Simulation summary

| Compound | Space group | Method | Largest atomic moment [μB] | Magnetisation [T] | Lead of parallel spins over the best other order [meV per magnetic atom] | experiment |
|---|---|---|---|---|---|---|
| KFeO2 | Immm | r²SCAN+U | 3.69 | 0.00 | -176 | KFeO2 (Pbca): ordered moment 3.91 μB (for Fe) |